AsInTe3 (P2_1/m)
functional: r²SCANh
computed least direct gap: 0.56 eV
density: 6.12 g/cm³
energy above competing phases: 51 meV/atom

MoO12Se3Y2(01-1) (P-1)
functional: r²SCAN+rVV10
surface energy: 0.6 J/m²

CN4Ti5 (R-3m)
functional: r²SCAN, for the best-conducting or the mean polarisation
remark: above a zero of ε1 at 2.24 eV that is too damped to count
energy of the lowest plasmon for the best-conducting or the mean polarisation: 12.59 eV

HfIr6Y5 (Cmmm)
functional: Eliashberg theory (on r²SCAN's linear response, with PBEsol's spin-orbit correction)
Sommerfeld coefficient γ in r2SCAN, with any correction for spin-orbit coupling: 11.06 mJ/(mol K²)
superconducting temperature by anisotropic Eliashberg theory in r2SCAN, with any correction for spin-orbit coupling: 0.0 K
electron-phonon coupling λ in r2SCAN, with any correction for spin-orbit coupling: 0.12
superconducting temperature by isotropic Eliashberg theory in r2SCAN, with any correction for spin-orbit coupling: 0.0 K
product of λ and the phonons' mean square energy: 22.2 meV²
logarithmic mean energy of the phonons that couple in r2SCAN, with any correction for spin-orbit coupling: 9.5 meV

Al10Ru2Y (Cmcm)
functional: r²SCAN
shear modulus: 75 GPa
Young's modulus: 188 GPa

BiCo2O6 (P-31m)
functional: r²SCAN
width of the hyperbolic range of photon energy: 0.00 eV
chroma C*: 4
lightness L*: 56
redness a*: -4
yellowness b*: -2
least plasma energy over polarisations: 1.71 eV

LiS2Si (P2/m)
functional: HSE
computed least direct gap: 2.93 eV

Zr4AlGe (I422)
functional: r²SCAN
density: 6.28 g/cm³
energy above competing phases: 3 meV/atom
cohesive energy: 5.64 eV/atom
states at Fermi level: 0.75 per eV per atom

BeHg2Te3 (Cmc2_1)
functional: r²SCAN
bulk modulus: 45 GPa

cotunnite-type BaH2
functional: HSE
computed least direct gap: 4.41 eV

Y2Mo2Si2C (C2/m)
functional: r²SCAN
width of the hyperbolic range of photon energy: 0.00 eV
chroma C*: 3
lightness L*: 76
redness a*: -2
yellowness b*: 2
least plasma energy over polarisations: 2.06 eV

Cs3F6Y (I4/mmm)
functional: r²SCAN0, of the electrons alone, at long wavelengths
birefringence: 0.028
refractive index: 1.412

antiperovskite Ca3NSb(100)
functional: r²SCAN
remark: may be polar
surface energy: 1.0 J/m²

B2DyNi2 (C2/c)
functional: GGA-PBEsol
resistivity at 300 K of a square wire 8 nm wide: 48.1 μΩ cm

O4WZn (P2/c), temperature: 300, mass of: W, mass: 92.9
functional: Boltzmann equation in PET-MAD, on a structure that the potential relaxed and DFT didn't, with W's mass set to 92.9
share of the lattice thermal conductivity that is tunnelling between modes at 300 K by the Boltzmann equation in a learned potential, with one element's mass changed: 12.37 %
share of the heat-carrying phonons' scattering that is by four-phonon collisions at 300 K by the Boltzmann equation in a learned potential, with one element's mass changed: 8.2 %
free path beyond which half of the heat is carried at 300 K by the Boltzmann equation in a learned potential, with one element's mass changed: 7.6 nm
lattice thermal conductivity along a at 300 K by the Boltzmann equation in a learned potential, with one element's mass changed: 3.46 W/(m K)
lattice thermal conductivity along b at 300 K by the Boltzmann equation in a learned potential, with one element's mass changed: 2.19 W/(m K)
lattice thermal conductivity along c at 300 K by the Boltzmann equation in a learned potential, with one element's mass changed: 5.69 W/(m K)

C40 Ge2Ta
functional: r²SCAN
resistivity at 300 K of a square wire 8 nm wide in r2SCAN: 54.5 μΩ cm

Bi2S3 (P2_1/c)
functional: r²SCAN+rVV10
density: 6.68 g/cm³
energy above competing phases: 98 meV/atom
cohesive energy: 3.22 eV/atom
lab value: Bi2S3 (Pnma): cohesive energy 1393.7 kJ/mol (298 K, standard enthalpy of atomisation); Bi2S3 (bismuthinite, Pnma): density 6.78 g/cm³ (natural mineral)

O6TiZr2(110) (P4_2/mnm)
functional: r²SCAN
surface energy: 0.8 J/m²

CaCoP2O7 (P-1)
functional: r²SCAN+U
volume: 11 Å³ per atom
lab value: volume 11.65 Å³/atom (diffraction)

Ir3NiSi2 (P2_1/m)
functional: r²SCAN
density: 14.92 g/cm³
energy above competing phases: 59 meV/atom
cohesive energy: 6.41 eV/atom
states at Fermi level: 0.53 per eV per atom

OsPt2Sc8 (C2/m)
functional: the bands' velocities (r²SCAN, with PBEsol's spin-orbit correction)
plasma energy in r2SCAN, with any correction for spin-orbit coupling: 1.84 eV

CuAl2-type NiZr2(332), nonmagnetic calculation
functional: r²SCAN
surface energy: 1.9 J/m²

ScNbNi2Sn2 (I-42d), temperature: 300, grain: 20
functional: Boltzmann equation in r²SCAN+rVV10
mean lattice thermal conductivity at 300 K by the Boltzmann equation in r2SCAN: 13.10 W/(m K)
lattice thermal conductivity in its worst direction at 300 K by the Boltzmann equation in r2SCAN: 12.54 W/(m K)
ratio of the best direction's lattice thermal conductivity to the worst's at 300 K by the Boltzmann equation in r2SCAN: 1.07
mean width of the phonons, as a share of their frequency, at 300 K by the Boltzmann equation in r2SCAN: 0.60 %
share of the lattice thermal conductivity that is tunnelling between modes at 300 K by the Boltzmann equation in r2SCAN: 3.00 %
mean lattice thermal conductivity in r2SCAN with dispersion forces at 300 K in grains of 20 nm: 4.06 W/(m K)

Cl2HSc2 (P-3m1)
functional: r²SCAN, from the optical spectrum
plasma energy of the free electrons: 2.10 eV

B2HoRu2(110) (Fddd)
functional: r²SCAN
work function: 4.7 eV

D022 HfGa3 (I4/mmm)
functional: r²SCAN with the coupling to phonons
Sommerfeld coefficient γ in r2SCAN: 2.89 mJ/(mol K²)

Al2GeMgN4 (I-42m)
functional: G₀W₀@r²SCAN (with r²SCAN's spin-orbit coupling added)
computed excess of the least direct gap over the band gap by G0W0 with spin-orbit coupling: 0.00 eV

Al2AsP (P-4m2)
functional: HSE
magnetic moment: 0.0 μB per atom

orthorhombic CaHfO3 (Pnma), gap: HSE06, wavelength: 589, thickness: 500
functional: r²SCAN with independent particles and HSE06's gap, at long wavelengths
long-wave refractive index by independent particles: 1.96
long-wave birefringence by independent particles: 0.015

Ti3ON (R3c)
functional: r²SCAN+rVV10
magnetic moment: 0.0 μB per atom

AlBeInTe4 (I-4)
functional: Boltzmann equation in r²SCAN
share of the lattice thermal conductivity that is tunnelling between modes at 300 K by the Boltzmann equation in r2SCAN: 0.52 %
ratio of the best direction's lattice thermal conductivity to the worst's at 300 K by the Boltzmann equation in r2SCAN: 1.01
lattice thermal conductivity in its worst direction at 300 K by the Boltzmann equation in r2SCAN: 5.55 W/(m K)
mean width of the phonons, as a share of their frequency, at 300 K by the Boltzmann equation in r2SCAN: 0.77 %
mean lattice thermal conductivity in r2SCAN at 300 K: 5.58 W/(m K)

LiO6Ti3 (Cm)
functional: r²SCAN
formation energy: -3.2 eV per atom